Computed values

| Compound | Symmetry | System | Method | Remark | Result | lab value |
|---|---|---|---|---|---|---|
| Al2 As7 Ga1 In4 | Cm, no. 8 | point defect V_{As}^{×} (site 2 of 7), periodic cell with 42 atoms | DFT-r2SCAN | - | calculated largest gap near EF 0.770 eV; calculated gap between the highest occupied and lowest unoccupied levels 0.000 eV | - |
| Ag1 Cl6 Fr2 In1 | Fm-3m, no. 225 | point defect V_{In}^{×}, periodic cell with 40 atoms | DFT-PBEsol | doubtful: the moment doesn't fit the electron count, so bands are partly filled on this k-mesh | calculated largest gap near EF 1.529 eV; calculated gap between the highest occupied and lowest unoccupied levels 0.000 eV | - |
| Mg6 O8 Si1 | Fm-3m, no. 225 | point defect Au_{Mg}, site fraction 1/12 | r2SCAN+D4 | doubtful | calculated largest gap near EF 1.653 eV | - |
| ReSTe | F-43m | Cu substituting for Re, 1 in 16 | DFT-HSE06 | - | calculated largest gap near EF 0.254 eV; calculated gap between the highest occupied and lowest unoccupied levels 0.000 eV | - |
| Cu1 Ge1 La3 S7 | P63, no. 173 | - | DFT-HSE06 | - | calculated largest gap near EF 2.713 eV; calculated gap between the highest occupied and lowest unoccupied levels 2.713 eV | band gap = 2.57 eV (hexagonal, approximate) |
| MnS2O6F2 | P-3 | neutral Mn-on-S antisite, 33-atom cell | r2SCAN+rVV10 | - | calculated largest gap near EF 1.160 eV; calculated gap between the highest occupied and lowest unoccupied levels 0.000 eV | - |
| Ti3GeO8 | P-4m2 | neutral O interstitial, 48-atom cell | DFT-HSE06 | - | calculated largest gap near EF 3.889 eV; calculated gap between the highest occupied and lowest unoccupied levels 3.889 eV | - |
| YI3 | - | La substituting for Y in a sheet, 1 in 8 | HSEsol | - | calculated largest gap near EF 4.112 eV; calculated gap between the highest occupied and lowest unoccupied levels 4.112 eV | - |
| Ag3 S2 Sb1 Se2 | C2, no. 5 | point defect Te_{S}, site fraction 1/8 | DFT-PBEsol | - | calculated largest gap near EF 0.509 eV; calculated gap between the highest occupied and lowest unoccupied levels 0.086 eV | - |
| rutile TiO2 | P42/mnm | Lu substituting for Ti, 1 in 8 | DFT-HSE06 | doubtful: a missing or small moment may come from starting with too little spin, or none | calculated largest gap near EF 3.345 eV; calculated gap between the highest occupied and lowest unoccupied levels 0.000 eV | undoped TiO2 (rutile, P42/mnm): band gap = 3.05 eV |
| F6 Mg1 O2 V2 | C2, no. 5 | point defect F_{i}^{×}, periodic cell with 33 atoms | DFT (LDA) | - | calculated largest gap near EF 2.319 eV; calculated gap between the highest occupied and lowest unoccupied levels 0.000 eV | - |
| YScGe2O7 | C2 | neutral O vacancy (site 2 of 4), 33-atom cell | DSH | - | calculated largest gap near EF 5.828 eV; calculated gap between the highest occupied and lowest unoccupied levels 5.828 eV | - |
| bridgmanite (MgSiO3) | - | point defect Cd_{Mg}, site fraction 1/8 | DFT-HSE06 | - | calculated largest gap near EF 7.353 eV; calculated gap between the highest occupied and lowest unoccupied levels 7.353 eV | undoped MgSiO3 (enstatite, Pbca): band gap = 8.8 eV (300 K, normal-incidence specular reflectance) |
| F5 Mn1 Sc1 | C2/c, no. 15 | point defect F_{i}^{×}, periodic cell with 28 atoms | DFT-r2SCAN | - | calculated largest gap near EF 3.146 eV; calculated gap between the highest occupied and lowest unoccupied levels 0.000 eV | - |
| Ba1 La2 O5 Zn1 | I4/mcm, no. 140 | point defect Ga_{Zn}, site fraction 1/4 | PBEsol+D3(BJ) | - | calculated largest gap near EF 3.108 eV; calculated gap between the highest occupied and lowest unoccupied levels 0.000 eV | Ba1 La2 O5 Zn1 (I4/mcm): optical gap = 4.7 eV (roughly, from a Tauc plot for an indirect gap, at an unstated temperature, by diffuse reflectance, on a powder) |
| Cu2 Mg1 S1 Se3 Si1 | Cm, no. 8 | point defect Te_{S}, site fraction 1/4 | DFT-HSE06 | - | calculated largest gap near EF 1.928 eV; calculated gap between the highest occupied and lowest unoccupied levels 1.928 eV | - |
| Cd1 S1 Se4 Zn4 | I-4m2, no. 119 | - | DFT-HSE06 | - | calculated largest gap near EF 2.204 eV; calculated gap between the highest occupied and lowest unoccupied levels 2.204 eV | - |
| Cd1 Te3 Zn2 | P3m1, no. 156 | point defect I_{Te} (site 1 of 6), site fraction 1/18 | DFT-HSE06 | - | calculated largest gap near EF 1.454 eV; calculated gap between the highest occupied and lowest unoccupied levels 0.000 eV | - |
| Cd1 Hg2 S2 Se1 | C2, no. 5 | point defect V_{S}^{×}, periodic cell with 24 atoms | vdW-DF-cx | - | calculated largest gap near EF 1.144 eV; calculated gap between the highest occupied and lowest unoccupied levels 1.144 eV | - |
| B3 BeTe | - | - | DSH | - | calculated largest gap near EF 2.972 eV; calculated gap between the highest occupied and lowest unoccupied levels 2.972 eV | band gap = 2.8 eV (zinc blende, 300 K, indirect, optical reflection) |
| Cd5S3Se2 | C2 | neutral Se-on-S antisite (site 1 of 2), 30-atom cell | r2SCAN+D3(BJ) | - | calculated largest gap near EF 1.292 eV; calculated gap between the highest occupied and lowest unoccupied levels 1.292 eV | - |
| double perovskite Sr2AlTaO6 | Fm-3m | Bi substituting for Sr, 1 in 8 | DFT-PBEsol | - | calculated largest gap near EF 2.869 eV; calculated gap between the highest occupied and lowest unoccupied levels 0.247 eV | - |
| Lu1 O4 Ta1 | P21/c, no. 14 | point defect Nb_{Ta}, site fraction 1/8 | DFT-HSE06 | doubtful: the cell isn't fully relaxed | calculated largest gap near EF 5.212 eV; calculated gap between the highest occupied and lowest unoccupied levels 5.212 eV | - |
| Ca1 Nb2 O6 | C2/m, no. 12 | point defect V_{Ca}^{×}, periodic cell with 36 atoms | DFT-PBEsol | - | calculated largest gap near EF 3.431 eV; calculated gap between the highest occupied and lowest unoccupied levels 0.000 eV | - |
| B2 O6 Pt1 Sr1 | R-3, no. 148 | point defect Al_{B}, site fraction 1/8 | DFT-r2SCAN | - | calculated largest gap near EF 2.258 eV; calculated gap between the highest occupied and lowest unoccupied levels 2.258 eV | - |
| Al4 Ga1 In3 N8 | P3m1, no. 156 | - | DFT-HSE06 | - | calculated largest gap near EF 1.369 eV; calculated gap between the highest occupied and lowest unoccupied levels 1.369 eV | - |
| Al2 As1 B1 P2 | I-4m2, no. 119 | - | WC | - | calculated largest gap near EF 0.659 eV; calculated gap between the highest occupied and lowest unoccupied levels 0.659 eV | - |
| 2H-SnS2 | P-3m1 | - | LAK | - | calculated largest gap near EF 2.067 eV; calculated gap between the highest occupied and lowest unoccupied levels 2.067 eV | band gap = 2.22 eV (CdI2 type, single crystal, 300 K, indirect, allowed transitions, optical absorption) |
| Nb1 O5 Ta1 | P2/m, no. 10 | - | DFT-HSE06 | - | calculated largest gap near EF 3.219 eV; calculated gap between the highest occupied and lowest unoccupied levels 3.219 eV | - |
| SrAc2S2H4 | I4/mmm | neutral S interstitial, 45-atom cell | DFT-HSE06 | - | calculated largest gap near EF 2.457 eV; calculated gap between the highest occupied and lowest unoccupied levels 2.457 eV | - |
| hexagonal InGaO3 | P63/mmc | - | LMBJ | - | calculated largest gap near EF 4.018 eV; calculated gap between the highest occupied and lowest unoccupied levels 4.018 eV | InGaO3 (β-Ga2O3 type, C2/m): band gap = 3.3 eV (approximate) |
| Cd2 Hg3 S8 Zn3 | P-4, no. 81 | - | DFT-HSE06 | - | calculated largest gap near EF 1.736 eV; calculated gap between the highest occupied and lowest unoccupied levels 1.736 eV | - |